Simulation summary

Q: What does DFT-r2SCAN give for ThB2O5 (C2/c)?
A: The bulk over shear modulus is 2.03, the longitudinal sound speed is 4.81 km/s, the transverse sound speed is 2.62 km/s, the mean sound speed is 2.93 km/s, the Debye temperature is 373 K and the minimum lattice thermal conductivity is 1.0 W/(m K).

Task: estimate the DFT-r2SCAN result for Al6Ag5Y3 (#71) (remark: metallic, and in good metals electrons carry most of the heat).
Answer: bulk over shear modulus 1.94, longitudinal sound speed 5.08 km/s, transverse sound speed 2.81 km/s, mean sound speed 3.13 km/s, Debye temperature 346 K and minimum lattice thermal conductivity 0.82 W/(m K)

Q: What does DFT-r2SCAN give for Ga2Ir2Ba2B (#12) (remark: metallic, and in good metals electrons carry most of the heat)?
A: The bulk over shear modulus is 1.87, the longitudinal sound speed is 3.10 km/s, the transverse sound speed is 1.73 km/s, the mean sound speed is 1.92 km/s, the Debye temperature is 199 K and the minimum lattice thermal conductivity is 0.44 W/(m K).

Task: estimate the r2SCAN+rVV10 result for Ba2SiP2 (#14).
Answer: bulk over shear modulus 1.60, longitudinal sound speed 4.35 km/s, transverse sound speed 2.54 km/s, mean sound speed 2.82 km/s, Debye temperature 273 K and minimum lattice thermal conductivity 0.56 W/(m K)

Q: What does DFT-r2SCAN give for rutile OsO2?
A: The bulk over shear modulus is 2.87, the longitudinal sound speed is 6.28 km/s, the transverse sound speed is 3.06 km/s, the mean sound speed is 3.44 km/s, the Debye temperature is 466 K and the minimum lattice thermal conductivity is 1.4 W/(m K).

Q: What does DFT-r2SCAN give for PaCr2AgO8 (#119)?
A: The bulk over shear modulus is 4.19, the longitudinal sound speed is 5.62 km/s, the transverse sound speed is 2.39 km/s, the mean sound speed is 2.71 km/s, the Debye temperature is 340 K and the minimum lattice thermal conductivity is 1.0 W/(m K).

Task: estimate the r2SCAN+rVV10 result for Te3Se (Im-3m) (remark: metallic, and in good metals electrons carry most of the heat).
Answer: bulk over shear modulus 7.19, longitudinal sound speed 3.36 km/s, transverse sound speed 1.15 km/s, mean sound speed 1.31 km/s, Debye temperature 126 K and minimum lattice thermal conductivity 0.33 W/(m K)

Task: estimate the r2SCAN+rVV10 result for LaO (I-43m) (remark: metallic, and in good metals electrons carry most of the heat).
Answer: bulk over shear modulus 3.17, longitudinal sound speed 4.70 km/s, transverse sound speed 2.22 km/s, mean sound speed 2.49 km/s, Debye temperature 251 K and minimum lattice thermal conductivity 0.58 W/(m K)
When LaO (Fm-3m) is measured, the Debye temperature is 305 K (polycrystal, calorimetric, normal-state heat capacity).